Simulation summary

optB88-vdW gives BaCa2LaCu (P4/mmm) (remark: doubtful: it includes the strain energy of another functional's geometry) an energy of formation of 0.0 eV per atom.

DFT (LDA) predicts that LiLuS2 (I41/amd) has an energy of formation of -2.0 eV per atom.

hybrid DFT (HSE06) predicts that GaAl2AsP2 (Cm) (remark: doubtful: it includes the strain energy of another functional's geometry) has an energy of formation of -0.6 eV per atom.

hybrid DFT (HSE06) gives MgMoSe4 (P2/c) an energy of formation of -0.5 eV per atom.

DFT-PBEsol gives TaMo2SiC4 (P3m1) an energy of formation of 0.1 eV per atom.

DFT (LDA) predicts that MgTiIrTl (F-43m) has an energy of formation of -0.2 eV per atom.

MACE-MPA-0 (machine-learned potential) predicts that ZrNbMoIr (F-43m) has an energy of formation of -0.4 eV per atom.

DFT-PBEsol gives PdCu2Ag (P4/mmm) an energy of formation of 0.0 eV per atom.

DFT (LDA) gives GaAlSb2 (Pmm2) (remark: doubtful: it includes the strain energy of another functional's geometry) an energy of formation of -0.1 eV per atom.

LAK gives GaAl3P3Sb (Amm2) an energy of formation of -0.5 eV per atom.

OFR2 gives Cd4SnSiO8 (P2/m) an energy of formation of -1.6 eV per atom.

BLYP gives Zr2Co (I4/mcm) an energy of formation of -0.3 eV per atom. Measurements on it find a formation enthalpy of -79.3 kJ/mol (by direct synthesis calorimetry).

DFT (r2SCAN) predicts that BaPtZn2Ge (I4mm) has an energy of formation of -0.6 eV per atom.

r2SCAN+rVV10 gives CaInGa2 (Cmcm) an energy of formation of -0.4 eV per atom.

DFT-PBEsol predicts that Y4Te3Se4 (C2/m) has an energy of formation of -1.6 eV per atom.

DFT (r2SCAN) gives LiAgAl2Te3Se (Cm) an energy of formation of -0.7 eV per atom.

DFT (LDA) predicts that W2IrPt (Pmmm) has an energy of formation of -0.3 eV per atom.

DFT-PBEsol gives Ag2AlGaO4 (P-3m1) (superlattice period 1 + 1) an energy of formation of -1.7 eV per atom.

DFT (r2SCAN) predicts that Zr4Fe2Ni2Bi3Sb (C2) has an energy of formation of -0.4 eV per atom.

DFT-PBEsol predicts that BiScF6 (R-3) has an energy of formation of -3.2 eV per atom.

PET-OMAD-S (machine-learned potential) gives SiGe8C (R3m) an energy of formation of 0.3 eV per atom.

hybrid DFT (HSE06) gives La2RuSe (R-3m) an energy of formation of -1.1 eV per atom.

DFT (r2SCAN) gives CuFeI4 (I-4) (remark: not the ground state) an energy of formation of -0.5 eV per atom.

hybrid DFT (HSE06) gives In4P2NSb (P3m1) an energy of formation of 0.0 eV per atom.